Calculated properties

Task: estimate the hybrid DFT (HSE06) result for C$_{8}$H$_{14}$CoO$_{12}$ (P$\bar{1}$).
Answer: calculated least direct gap 3.15 eV

Task: estimate the hybrid DFT (HSE06) result for HfRbCsO₃ (C2/c).
Answer: calculated least direct gap 4.86 eV, calculated band gap with spin-orbit coupling 4.85 eV and calculated least direct gap with spin-orbit coupling 4.85 eV

Task: estimate the hybrid DFT (HSE06) result for Li$_{2}$SiTe$_{3}$ (Cmc2$_{1}$).
Answer: calculated least direct gap 2.29 eV, calculated band gap with spin-orbit coupling 1.79 eV and calculated least direct gap with spin-orbit coupling 2.12 eV

Q: What does hybrid DFT (HSE06) give for MnO$_{4}$SnZn (Imma)?
A: The calculated least direct gap is 1.11 eV and the calculated band gap with spin-orbit coupling is 1.11 eV.

Task: estimate the hybrid DFT (HSE06) result for AgCrF5 (C2/m).
Answer: calculated least direct gap 2.17 eV

Task: estimate the hybrid DFT (HSE06) result for CoFNa$_{2}$O$_{4}$P (Pbcn).
Answer: calculated least direct gap 4.88 eV

Task: estimate the hybrid DFT (HSE06) result for Ba$_{3}$HfP$_{3}$ (P2$_{1}$/c).
Answer: calculated least direct gap 0.26 eV, calculated band gap with spin-orbit coupling 0.14 eV and calculated least direct gap with spin-orbit coupling 0.26 eV

Q: What does hybrid DFT (HSE06) give for RaGd2F8 (C2/m)?
A: The calculated least direct gap is 9.12 eV and the calculated band gap with spin-orbit coupling is 8.78 eV.

Q: What does GW (G0W0 from r²SCAN) give for AsGePZn (I2$_{1}$2$_{1}$2$_{1}$)?
A: The calculated least direct gap is 1.68 eV, the quasiparticle weight at valence top is 0.77, the quasiparticle weight at conduction bottom is 0.78, the calculated band gap with spin-orbit coupling is 1.63 eV and the calculated least direct gap with spin-orbit coupling is 1.63 eV.

Q: What does r²SCAN+rVV10 give for RbLiCd2Cl6 (C2/c)?
A: The calculated least direct gap is 3.98 eV.

Task: estimate the hybrid DFT (HSE06) result for BaIn2O4 (Fd-3m).
Answer: calculated least direct gap 3.24 eV and calculated band gap with spin-orbit coupling 3.04 eV
In experiments on BaIn2O4 (monoclinic, P21/c), the band gap is 2.8 eV (powder, diffuse reflectance).

Task: estimate the hybrid DFT (HSE06) result for Ca$_{3}$CoO$_{6}$Rh (P$\bar{1}$).
Answer: calculated least direct gap 1.61 eV

Task: estimate the hybrid DFT (HSE06) result for C$_{2}$DyO$_{6}$Rb (C2/c) (remark: 4f levels left out).
Answer: calculated least direct gap 6.29 eV

Task: estimate the hybrid DFT (HSE06) result for CrMoO4Cl (C2/m).
Answer: calculated least direct gap 3.87 eV

Task: estimate the hybrid DFT (HSE06) result for Ag$_{2}$Cs$_{3}$KSb$_{2}$ (Pm).
Answer: calculated least direct gap 1.64 eV, calculated band gap with spin-orbit coupling 1.62 eV and calculated least direct gap with spin-orbit coupling 1.62 eV

Task: estimate the hybrid DFT (HSE06) result for AmO$_{8}$P$_{2}$Rb$_{3}$ (P$\bar{3}$m1).
Answer: calculated least direct gap 3.51 eV

Task: estimate the hybrid DFT (HSE06) result for CaGe$_{2}$NiO$_{6}$ (C2/c).
Answer: calculated least direct gap 4.36 eV

Task: estimate the DFT (r2SCAN) result for potassium strontium hexanitrocuprate(II) (Fmmm).
Answer: calculated least direct gap 0.82 eV

Q: What does hybrid DFT (HSE06) give for CeCr(AsO4)2 (P-3)?
A: The calculated least direct gap is 4.80 eV.

Task: estimate the r²SCAN+rVV10 result for BaCsNbSe$_{4}$ (P2$_{1}$/m).
Answer: calculated least direct gap 2.15 eV

Task: estimate the hybrid DFT (HSE06) result for simmonsite AlF$_{6}$LiNa$_{2}$.
Answer: calculated least direct gap 9.93 eV and calculated band gap with spin-orbit coupling 9.92 eV

Task: estimate the hybrid DFT (HSE06) result for GeS$_{2}$Sn (P2$_{1}$/m).
Answer: calculated least direct gap 1.53 eV, calculated band gap with spin-orbit coupling 1.13 eV and calculated least direct gap with spin-orbit coupling 1.52 eV

Q: What does hybrid DFT (HSE06) give for B$_{3}$F$_{12}$Pu (P6$_{3}$/m)?
A: The calculated least direct gap is 3.71 eV.

Task: estimate the hybrid DFT (HSE06) result for LiS$_{6}$Tl$_{2}$U$_{2}$ (C2/m).
Answer: calculated least direct gap 0.65 eV